DFT results

LaSbO4 [C2/c] | MACE-MPA-0+D3(BJ) (machine-learned potential) | mean atomic volume: 14.0 Å³/atom
Sc2Se2Te [Immm], +0.5% biaxial strain in the (100) plane | DFT-PBEsol | mean atomic volume: 26.0 Å³/atom
orthorhombic Hf2TaIrO8 [Cmm2, #35] | DFT-r2SCAN | mean atomic volume: 12.0 Å³/atom
monoclinic Ba2LaNbO6 [C2/m, #12], [010] axis strained uniaxially by -1% | vdW-DF-C09 | mean atomic volume: 15.9 Å³/atom [observed: unstrained Ba2LaNbO6 (C2/m): volume 15.61 Å³/atom (300 K, diffraction)]
ScIn2S4Br [C2/m] | DFT-PBEsol | mean atomic volume: 22.1 Å³/atom
tetragonal PbGe3Te8 [P422, #89] | DFT-HSE06 | mean atomic volume: 29.2 Å³/atom
tetragonal TaTi5C3N3 [P4mm, #99] | PET-MAD-S 1.6 (machine-learned potential) | mean atomic volume: 10.1 Å³/atom
tetragonal Ag4Se3 [I4_1/amd, #141] | DFT-HSE06 | mean atomic volume: 28.5 Å³/atom
tetragonal BaHf2As2 [I4/mmm, #139] | DFT-HSE06 | mean atomic volume: 26.0 Å³/atom
diamond cubic silicon | DFT (LDA) | mean atomic volume: 19.8 Å³/atom [observed: volume 20.02 Å³/atom (298 K, diffraction)]
monoclinic Sr2MgAlIn2 [Cm, #8] | r2SCAN+D3(BJ) | mean atomic volume: 28.3 Å³/atom
trigonal Si3C [P-3m1, #164], [11-20] axis strained uniaxially by +2% | GFN1-xTB (tight binding) | mean atomic volume: 16.5 Å³/atom
cubic TiV2Mo [Fm-3m, #225] | OFR2 | mean atomic volume: 14.4 Å³/atom
tetragonal Cu6Zn2N [P4/mmm, #123] | DFT-r2SCAN | mean atomic volume: 11.9 Å³/atom
tetragonal Hf4NiAl [I422, #97] | PET-OMat-S (machine-learned potential) | mean atomic volume: 19.1 Å³/atom
orthorhombic Fe2InPb [Imm2, #44] | DFT-r2SCAN | mean atomic volume: 19.4 Å³/atom
tetragonal Ga2AlBN4 [P-42m, #111], +0.75% isotropic strain within the (001) plane | MS2 | mean atomic volume: 9.9 Å³/atom
cubic Mo6AlGe [Pm-3, #200] | DFT-r2SCAN | mean atomic volume: 15.1 Å³/atom
orthorhombic LaPd4Zn [Cmmm, #65], -4.5% isotropic strain within the (100) plane | DFT-HSE06 | mean atomic volume: 17.5 Å³/atom
AgAl3 [P4/nmm] | DFT-r2SCAN | mean atomic volume: 16.3 Å³/atom
MgCdRh2N2 [P4/mmm] | DFT-HSE06 | mean atomic volume: 13.6 Å³/atom
monoclinic Mo2TeSe3 [C2/m, #12] | r2SCAN+D3(BJ) | mean atomic volume: 21.8 Å³/atom
tetragonal potassium metagallate [I-42d, #122] | DFT-PBEsol | mean atomic volume: 15.0 Å³/atom [observed: KGaO2 (Pbca): volume 15.07 Å³/atom (diffraction)]
rhombohedral Sc2SiTe [R-3m, #166] | DFT-PBEsol | mean atomic volume: 22.2 Å³/atom